DFT results

Within LDA, Cu2Te in Cmcm ((010) in-plane biaxial strain of +1%) is found to have a computed electronic band gap of 0.00 eV. As measured, unstrained Cu2Te (phase not stated) has an optical gap of 1.04 eV (approximate, optical). Cu6AlGe in P4/mmm was studied in r²SCAN, where its electronic density of states near the Fermi level (within about 0.2 eV) equals 0.282 states/eV per atom. double perovskite Ba2YSbO6 in Fm-3m (+4.5% shear strain between [110] and [001]) was studied in mBJ, where its directional harmonic mean hole mass ⟨1/m_h*⟩⁻¹ equals 1.780 mₑ. Within HSE06, Ti3NbRu3Co in P4mm is found to have an electronic density of states near the Fermi level (within about 0.2 eV) of 0.223 states/eV per atom, a spin polarisation of the electronic states near the Fermi level of 11.17 % and a largest local spin magnetic moment μ_spin of 1.921 μB. Within PBEsol, K2SI3Br3 in Fmm2 ((001) in-plane biaxial strain of +0.8%) is found to have a computed electronic band gap of 0.38 eV. WSBr4 in P-1 (0.5 GPa) was studied in r2SCAN+D3(BJ) (remark: doubtful), where its directional harmonic mean hole mass ⟨1/m_h*⟩⁻¹ equals 1.603 mₑ. Mg2Sc2O5 in P63/mmc was studied in MN15-L, where its average electron effective mass equals 0.78 mₑ. SrTiNiAs2 in I-4m2 (constrained to the SrVNiAs2 lattice) was studied in PBEsol+DMFT, where its maximum long-time d-shell magnetic moment in the paramagnetic phase equals 0.085 μB, its max. d-shell μ_inst equals 1.625 μB and its quasiparticle mass enhancement equals 1.280. La2Zn5Al3 in P-4m2 was studied in LDA, where its mean atomic volume equals 18.8 Å3/atom. LiSrHfNbO6 in F-43m was studied in SOGGA11, where its average electron effective mass equals 0.53 mₑ. Zn2HgTe3 in P1 (+2.4% [001] uniaxial strain, lateral dimensions fixed) was studied in r²SCAN, where its strain-induced change in total energy equals 4.049 meV per atom and its uniaxial stress (+ tensile, − compressive) equals 1.897 GPa. Ga2PN in Pmc21 was studied in HSE06, where its mean atomic volume equals 15.4 Å3/atom. Within PBEsol, ordered ScZn2.5Cd0.5 in Amm2 is found to have an E_form of -0.28 eV/atom. Within PET-OMat-S (machine-learned potential), VCrP8 in C2 is found to have a lowest optical-branch frequency at the BZ center (negative for an imaginary mode) of 144.4 1/cm. MnCu4Al5 in P4/mmm was studied in LDA, where its mean atomic volume equals 12.4 Å3/atom. Al6Ge5 in R-3c was studied in PBEsol, where its B_0 equals 73 GPa. Ba2BiI in P4/mmm was studied in LDA (remark: doubtful: it includes the strain energy of another functional's geometry), where its E_form equals -1.44 eV/atom. Hf2NbSi2Ge in Cmmm was studied in HSE06, where its computed electronic band gap equals 0.00 eV. Sc3As2Se in P-3m1 was studied in r²SCAN, where its electronic density of states near the Fermi level (within about 0.2 eV) equals 0.283 states/eV per atom, its Voigt–Reuss–Hill shear modulus equals 60.41 GPa, its polycrystalline Young's modulus (Hill) equals 147.7 GPa, its elastic stiffness coefficient c11 equals 166.4 GPa, its elastic stiffness coefficient c12 equals 46.04 GPa and its elastic stiffness coefficient c13 equals 55.44 GPa. Within mBJ, MgHg2WN4 in I-42m is found to have an average electron effective mass of 0.41 mₑ. Sr2InBi5 in I4/mmm (started as I4/mmm) was studied in HSE03, where its computed electronic band gap equals 0.00 eV. Within PBEsol, ramsdellite TiO2 (biaxially strained by +2% in the (100) plane, cell otherwise fixed) is found to have a strain-induced change in total energy of 7.011 meV per atom and an average in-plane stress (σ_xx + σ_yy)/2 (tensile > 0) of 4.928 GPa. PbSiAs2 in I-42d was studied in LDA, where its E_form equals 0.04 eV/atom. Pd2AuCuSn4 in P-3m1 was studied in r²SCAN, where its mean atomic volume equals 20.3 Å3/atom. MgZrNi2 in P42/mmc was studied in r²SCAN (remark: doubtful), where its total energy with respect to the Fm-3m-ordered phase equals 65.89 meV per atom. Within PBEsol, Fe5Tl in P4/mmm is found to have a spin polarisation of the electronic states near the Fermi level of -20.90 %, a largest local spin magnetic moment μ_spin of 2.440 μB and an element-resolved orbital moment for the most magnetic element of 0.060 μB. Within r2SCAN+SOC, TiAuAl in P63/mmc ((10-10) in-plane biaxial strain of +0.75%) is found to have a mean atomic volume of 16.3 Å3/atom. Within r²SCAN, KMgAsO4 in I-4 is found to have an average electron effective mass of 0.51 mₑ. Within HSE06, L12 PdCu3 in Pm-3m (-1% [111] uniaxial strain) is found to have a mean atomic volume of 12.8 Å3/atom. Experiment gives unstrained PdCu3 (Pm-3m) a volume of 12.56 Å³/atom (diffraction). PbAl2ZrO6 in Amm2 was studied in HSE06+BSE, where its binding energy of the lowest zero-momentum exciton equals 0.745 eV, its energy of the lowest optically active exciton equals 3.999 eV, its reflectance R at λ = 589 nm equals 14.29 % and its refractive index at 589 nm equals 2.216. VNi7 in Fm-3m was studied in MEAM (force field), where its lowest optical-branch frequency at the BZ center (negative for an imaginary mode) equals 144.9 1/cm. Within PBEsol, Nb3In in Pm-3n (biaxially strained by +2% in the (001) plane, cell otherwise fixed) is found to have a computed electronic band gap of 0.00 eV. When unstrained Nb3In (Pm-3n) is measured, the band gap is 0 eV (a metal, no gap).